Simulation summary

NiSnO2Cl2 (Pmm2); DFT-LDA; net moment: 0.33 μB per atom
2H-WTe2 (P63/mmc), sheet, 1 layer; r2SCAN meta-GGA; ionization potential: 4.80 eV
TaTiSr2O6 (P4/mmm), neutral H in an interstitial position (H(i)), 30 atoms per supercell, pure elements as reference; revPBE (remark: doubtful: it includes the strain energy of another functional's geometry); defect formation energy: 2.95 eV
Ta4V (Fmmm), (010) surface, 4.6 Å film; DFT (PBEsol); density of states within about 0.2 eV of the Fermi level: 1.428 states/eV per atom
aluminium tantalate(100) slab (I-4m2), 3.8 Å slab; HSE06@PBE; ionization potential: 8.93 eV
Al2InNP2(11-20) slab (P3m1), 3.7 Å slab; MACE-MPA-0+D3(BJ) (machine-learned potential); surface energy: 0.57 J/m²
PdPtFe2(110) slab (Pmmm), 8.7 Å slab; DFT (PBEsol); mean distance to the nearest neighbour: 2.594 Å; distance between the film's outermost nuclei: 6.508 Å; shortest distance between two atoms: 2.583 Å
Al5P4As (I-4), (100) surface, 4.4 Å film; DFT (PBE); surface energy: 1.08 J/m²
silicon (P-1); DFT (PBEsol); lattice constant a: 3.839 Å; lattice constant b: 6.327 Å; lattice constant c: 7.164 Å
wurtzite aluminum arsenide(10-10) slab (P63mc), 13.8 Å slab; PBE+D3(BJ); electron affinity: 3.70 eV [expt.: AlAs (F-43m): electron affinity = 3.5 eV (approximate value)]
SiGe2N4 (P21/m); MACE-MPA-0 (machine-learned potential); energy of formation: -0.46 eV per atom
Al2SrSi2 (P-3m1), neutral Al self-interstitial (Al(i)), 30 atoms per supercell, pure elements as reference; r2SCAN meta-GGA; defect formation energy: 1.37 eV
CoMnP (P-62m); r2SCAN meta-GGA (remark: doubtful: it includes the strain energy of another functional's geometry); energy of formation: -0.62 eV per atom
MoWSe4 (Pmmn), ultrathin sheet, 2L; optB88-vdW; ionization potential: 5.19 eV
PtPBr (P3m1), ultrathin sheet, 1-layer; PET-OMat-S (machine-learned potential) (remark: doubtful: it includes the strain energy of another functional's geometry); cleavage energy: -0.05 J/m²
beta-tin(IV) nitride(10-10) slab, 7.6 Å slab; HSEsol; ionization potential: 6.54 eV [expt.: Sn3N4 (Fd-3m): ionisation energy = 5.9 eV (film)]
beta-tellurium dioxide (Pbca); HSE06@PBE; calculated band gap: 3.13 eV [expt.: optical gap = 3.7 eV (optical absorption)]
β-Ge3N4 (P63/m), (0001) surface, 4.6 Å film; DFT (PBEsol); mean distance to the nearest neighbour: 1.788 Å; distance between the film's outermost nuclei: 3.837 Å; shortest distance between two atoms: 1.731 Å
HfZrS4 (P2/m), sheet, 1 layer; DFT-LDA; ionization potential: 6.52 eV
D019 Co3W, neutral B in an interstitial position (B(i)), W-rich limit, 24-atom supercell; MACE-MPA-0 (machine-learned potential); defect formation energy: 0.83 eV
L12 PtFe3 (Pm-3m), (111) surface, 6.5 Å film; DFT-LDA (remark: doubtful: it includes the strain energy of another functional's geometry); surface energy: 2.51 J/m²
rock-salt BaO (Fm-3m); HSE06@PBE; calculated band gap: 3.49 eV [expt.: band gap = 4.2 eV (single crystal)]
GaAl2Sb3 (P3m1), (11-20) surface, 8.7 Å film; r2SCAN meta-GGA; ionization potential: 4.97 eV
VAlC2 (P3m1), (0001) biaxial strain ε_∥ = +2%, ordered-cell indexing; DFT (PBEsol); lattice constant a: 3.465 Å; lattice constant c: 8.272 Å